First-principles data

Formula; Symmetry; Case; Method; Remark; Result; experiment
KLaTi2O6; Amm2; -; PW91; -; theoretical VBM–CBM gap 1.99 eV; -
CoZrP2; P4/nmm; -; PBE; -; "C33 265.9 GPa; C44 76.07 GPa; VRH Poisson's ratio 0.274; longitudinal wave speed c_L in a polycrystal 6.693 km/s; polycrystalline shear wave velocity 3.736 km/s; elastic-constant Debye temperature T_D 508.9 K"; -
BaYAs; I4/mmm; -; PBE; -; atomic volume 29.1 Å3/atom; -
PtSe2; -; 2D sheet; PBE; -; min. optical phonon freq. at Γ (imag. as negative) 170.5 cm^-1; -
TiCrP; P-62m; at 10 GPa; rSCAN; -; N(E) within ~0.2 eV of E_F 0.463 states/eV per atom; -
MoNbSi2; R-3m; -; PET-OMat-S (machine-learned potential); -; "isotropic shear modulus μ (Hill approximation) 39.66 GPa; Hill-averaged Young's modulus 108.8 GPa; C11 202.0 GPa; C12 102.9 GPa; C13 132.4 GPa; C33 143.2 GPa"; -
Mg2TiSiO6; R3; -; MACE-MPA-0 (machine-learned potential); -; "isotropic shear modulus μ (Hill approximation) 94.05 GPa; Hill-averaged Young's modulus 237.7 GPa; C11 348.4 GPa; C12 134.3 GPa; C13 72.86 GPa; C33 275.9 GPa"; -
rock-salt BaS; Fm-3m; -; PBE; -; atomic volume 33.2 Å3/atom; volume 32.58 Å³/atom (diffraction)
HgTe; P63/mmc; -; PBEsol; -; "N(E) within ~0.2 eV of E_F 0.447 states/eV per atom; average v_F 7.222 10⁵ m/s; isotropic shear modulus μ (Hill approximation) 12.99 GPa; Hill-averaged Young's modulus 36.21 GPa; E − E_WZ 136.3 meV per atom; VRH Poisson's ratio 0.394"; HgTe (F-43m): shear modulus 14.7 GPa, Young's modulus 39.4 GPa (290 K, Hill average from single-crystal stiffnesses), Poisson's ratio 0.35 (290 K, Hill average from single-crystal stiffnesses)
Fe2PtCo9; P4/mmm; -; WC; -; "N(E) within ~0.4 eV of E_F 1.262 states/eV per atom; spin polarization near the Fermi level -30.55 %; maximum atom-resolved spin moment 2.397 μ_B"; -
NbTiO4; P4/mmm; -; MACE-MPA-0 (machine-learned potential); -; min. optical phonon freq. at Γ (imag. as negative) -235.1 cm^-1; -
CaTeO4; Cmcm; -; PBEsol; -; "min. optical phonon freq. at Γ (imag. as negative) 34.96 cm^-1; relative permittivity ε_r (electronic contribution, averaged over directions) 3.471; directionally averaged long-wavelength refractive index 1.863"; -
W3MoS8; Pmm2; -1.5% biaxial strain in the (010) plane, other dimensions held; PBE+D3(BJ); -; "average nearest-neighbor distance ⟨d_NN⟩ 2.395 Å; minimum distance from W to its nearest neighbors 2.391 Å; longest W–X distance (X = first-shell neighbor) 2.398 Å"; -
MoCuCo2; P4/mmm; -; SevenNet-0 (machine-learned potential); doubtful: it relaxed to a cell whose proportions differ from the given one's by over 8%; atomic volume 12.2 Å3/atom; -
In4Ga2P3As3; Cm; -1.5% biaxial strain in the (001) plane; PBEsol; -; "strain energy per atom 5.106 meV per atom; direction-averaged in-plane stress σ_ip (positive for tension) -2.084 GPa"; -
Cs2SiTe4; P-1; -; PBEsol; doubtful; reciprocal of the direction-averaged inverse hole effective mass 0.559 m_0; -
WMoS4; -; 2D sheet, +0.75% in-plane uniaxial strain perpendicular to the shortest lattice vector; revPBE+SOC; -; valence band maximum below the vacuum level 5.63 eV; -
SnPbSSe; R3m; -; B3PW91; doubtful: the step to a band edge, which was taken from another method's bands, may not hold here; theoretical minimum direct energy gap 0.190 eV; -
Hf3Zr4Pb; Pmm2; -; MACE-MPA-0 (machine-learned potential); without LO-TO splitting; highest phonon wavenumber at q = 0 (without LO–TO splitting) 126 cm^-1; -
Mg2Cu2S3Se; P3m1; -; PBE; -; N(E) within ~0.2 eV of E_F 0.607 states/eV per atom; -
cubic LaAlO3; Pm-3m; +0.8% (001) biaxial strain; PBEsol; -; theoretical VBM–CBM gap 3.33 eV; unstrained LaAlO3 (perovskite): band gap 5.6 eV (d-state bandgap)
AgInBi; Imm2; +2% uniaxial strain along [010], other dimensions held; PBEsol; doubtful; strain energy per atom 1.815 meV per atom; -
NiCoAl2; R3m; -; EAM (force field); doubtful: it relaxed to a cell whose proportions differ from the given one's by over 8%; "C44 37.08 GPa; VRH Poisson's ratio 0.295; longitudinal wave speed c_L in a polycrystal 4.929 km/s; polycrystalline shear wave velocity 2.657 km/s; elastic-constant Debye temperature T_D 369.5 K"; -
tetrataenite (NiFe); -; -1.5% (001) biaxial strain; PBE; -; magnetic moment per atom 1.53 μ_B/atom; unstrained Fe0.5Ni0.5 (alloy, Fm-3m): saturation moment per atom 1.69 μB (experimental value quoted from Swartzendruber et al.)
Pt3Ag; Cmmm; uniaxial strain ε = -0.5% along [001]; PBEsol; -; atomic volume 15.2 Å3/atom; unstrained Pt3Ag (Pm-3m): volume 14.83 Å³/atom (diffraction)
MgZn3O4; Amm2; uniaxial strain ε = +0.75% along [001]; HSE06@PBE; -; theoretical minimum direct energy gap 2.980 eV; MgZn3O4 (alloy, P63mc): band gap 3.83 eV (film, optical absorption)
Na2ZnSe2; Ibam; -; PBE; -; "density 3.648 g/cm³; average nearest-neighbor distance ⟨d_NN⟩ 2.677 Å; unit cell dimension a 6.702 Å; unit-cell parameter b 11.75 Å; unit-cell parameter c 6.226 Å; average Se-site bond length (2 nearest neighbors) 2.509 Å"; a = 6.628 Å (300 K, powder XRD, on the paper's own axes)
In3GaAs2Sb2; R3m; +1% uniaxial strain along [11-20]; PBE; -; atomic volume 31.6 Å3/atom; -
rock-salt LaTe; Fm-3m; +0.75% (110) biaxial strain; r2SCAN; -; "density 6.421 g/cm³; average nearest-neighbor distance ⟨d_NN⟩ 3.247 Å; minimum distance from Te to its nearest neighbors 3.247 Å; longest Te–X distance (X = first-shell neighbor) 3.270 Å; relative change in the (110) interplanar spacing -0.692 %"; unstrained LaTe (cubic, Fm-3m): density 6.68 g/cm³ (theoretical density)
Cu3Al4; C2/m; -; LDA; doubtful: it includes the strain energy of another functional's geometry; heat of formation -0.11 eV atom⁻¹; -
4H-SiC; -; P63mc symmetry prior to optimization; LDA; -; theoretical minimum direct energy gap 3.380 eV; SiC (cubic, F-43m): smallest direct gap 6.0 eV (300 K)
InAlPAs; Pmm2; -; PBE; -; atomic volume 24.8 Å3/atom; -